{"formula": "InAl7N5AsP2", "sg": "Pm", "case": "-2% uniaxial strain along [010]", "xc": "r²SCAN", "lowest optical phonon at the zone centre (negative if imaginary) [cm⁻¹]": 79.80}
{"formula": "NbMo", "sg": "Imma", "xc": "PET-MAD-S 1.6 (machine-learned potential)", "highest zone-centre vibration of the computed cell [cm⁻¹]": 205.2}
{"formula": "B5N2As2Sb", "sg": "R3m", "xc": "r²SCAN", "remark": "without LO-TO splitting", "highest zone-center phonon [cm-1]": 974}
{"formula": "TiIn", "sg": "Pmma", "xc": "LDA (VWN)", "mean Fermi velocity [10⁵ m/s]": 2.202}
{"formula": "Ge2TeSe4S2", "sg": "C2", "xc": "HLE17", "computed band gap [eV]": 0.3}
{"formula": "ZrVN2", "sg": "Pmma", "case": "on the lattice of ZrTiN2", "xc": "HISS", "magnetic moment [μB/atom]": 0.3}
{"formula": "CsK3AuCl3", "sg": "Pm-3m", "xc": "r²SCAN", "lowest optical phonon at the zone centre (negative if imaginary) [cm⁻¹]": 23.68, "mean electronic relative permittivity": 2.578, "long-wavelength refractive index (mean over directions)": 1.606, "birefringence (extraordinary less ordinary index)": 0.000}
{"formula": "Cu2Si", "sg": "Fm-3m", "xc": "r2SCAN-L", "volume [Å³/atom]": 14}
{"formula": "BaCrSO", "sg": "P2_1/m", "xc": "AM05", "density of states within about 0.4 eV of the Fermi level [states/eV per atom]": 0.668, "largest spin moment on one atom [μB]": 2.506}
{"formula": "BN", "sg": "Fmm2", "experimental value": "BN (hexagonal, AA' stacking, P63/mmc): highest zone-centre phonon 1366 cm⁻¹ (Raman spectroscopy)", "xc": "r2SCAN+rVV10", "remark": "without LO-TO splitting", "highest zone-center phonon [cm-1]": 1373}
{"formula": "HfTi2S6", "sg": "P-31m", "case": "-1.5% biaxial strain in the (0001) plane", "xc": "LDA", "lowest optical phonon at the zone centre (negative if imaginary) [cm⁻¹]": 90.30}
{"formula": "MgV2Rh3", "sg": "P4/mmm", "xc": "PBEsol", "lowest optical phonon at the zone centre (negative if imaginary) [cm⁻¹]": 88.69}
{"formula": "Ta2Nb7", "sg": "C2/m", "case": "-1% biaxial strain in the (100) plane", "xc": "r²SCAN", "volume [Å³/atom]": 18}
{"formula": "Cd4ZnSeTe4", "sg": "I-4m2", "case": "-0.75% biaxial strain in the (001) plane", "xc": "HSE06", "strain normal to the (001) plane [%]": 0.945}
{"formula": "La2AgAu3Si4", "sg": "C222", "xc": "PBEsol", "formation energy [eV/atom]": -0.7}
{"formula": "TaNb2Mo5", "sg": "I4/mmm", "case": "-1.5% biaxial strain in the (001) plane", "xc": "r²SCAN", "density of states within about 0.2 eV of the Fermi level [states/eV per atom]": 0.516, "energy relative to the unstrained cell [meV/atom]": 10.78, "mean in-plane stress, positive in tension [GPa]": -7.152}
{"formula": "LaNiCuZn", "sg": "R3m", "xc": "PBEsol", "density of states within about 0.2 eV of the Fermi level [states/eV per atom]": 0.718, "mean Fermi velocity [10⁵ m/s]": 4.006, "shear modulus (Hill average) [GPa]": 32.41, "Young's modulus (Hill average) [GPa]": 86.21, "elastic constant C11 [GPa]": 150.3, "elastic constant C12 [GPa]": 69.64}
{"formula": "TiWCoCu", "sg": "Pmmm", "case": "-1% uniaxial strain along [001]", "xc": "HISS", "computed band gap [eV]": 0.0}
{"formula": "L12 TiAl3", "sg": "Pm-3m", "case": "+0.5% biaxial strain in the (001) plane", "xc": "PET-MAD-S 1.6 (machine-learned potential)", "remark": "without LO-TO splitting", "highest zone-center phonon [cm-1]": 362}
{"formula": "InGa5P3Sb3", "sg": "P3m1", "xc": "LDA", "volume [Å³/atom]": 25}
{"formula": "In3GaTe2Se2", "sg": "R3m", "xc": "PET-MAD-S 1.6+D3(BJ) (machine-learned potential)", "formation energy [eV/atom]": -0.5}
{"formula": "Nb2Co5Ni", "sg": "Cmmm", "xc": "r²SCAN", "density [g/cm³]": 9.200, "mean distance to the nearest neighbour [Å]": 2.545, "lattice constant a [Å]": 5.125, "lattice constant b [Å]": 7.427, "lattice constant c [Å]": 5.114, "mean distance from Co to its 12 nearest neighbours [Å]": 2.581}
{"formula": "Nb5Hf", "sg": "C2/m", "xc": "HSE06", "lowest optical phonon at the zone centre (negative if imaginary) [cm⁻¹]": 83.49}
{"formula": "CGe8Si3", "sg": "P3m1", "xc": "MS2", "density of states within about 0.4 eV of the Fermi level [states/eV per atom]": 0.076}
{"formula": "Y2O2Se", "sg": "P-3m1", "case": "+3.6% biaxial strain in the (0001) plane, other dimensions held", "xc": "PBEsol", "energy relative to the unstrained cell [meV/atom]": 34.04, "mean in-plane stress, positive in tension [GPa]": 8.339}
{"formula": "CuAu-ordered Ga0.5Al0.5N", "case": "at 16 GPa", "xc": "PBEsol", "volume [Å³/atom]": 10}
{"formula": "BaMg2Se2S", "sg": "Imm2", "xc": "PBEsol", "highest zone-centre vibration of the computed cell [cm⁻¹]": 304.7, "energy of mixing from BaMg2S3 and BaMg2Se3 in the Immm structure [meV/atom]": 0.714}
{"formula": "CuAgCdSnS2Se2", "sg": "P1", "xc": "r2SCAN-L", "remark": "doubtful: the gap is so narrow that the bands may be crossed or inverted", "computed band gap [eV]": 0.1}
{"formula": "ZrTiZnN", "sg": "P2/m", "xc": "HSE06", "computed band gap [eV]": 0.0}
{"formula": "HfTaS3Se", "sg": "P3m1", "xc": "LDA", "volume [Å³/atom]": 20}
{"formula": "RbLaSnBr6", "sg": "P312", "xc": "HSE06", "computed band gap [eV]": 4.3}
{"formula": "YCo2B2", "sg": "I4/mmm", "xc": "GAM", "remark": "doubtful: it relaxed to a cell whose proportions differ from the given one's by over 8%", "density of states within about 0.2 eV of the Fermi level [states/eV per atom]": 0.537}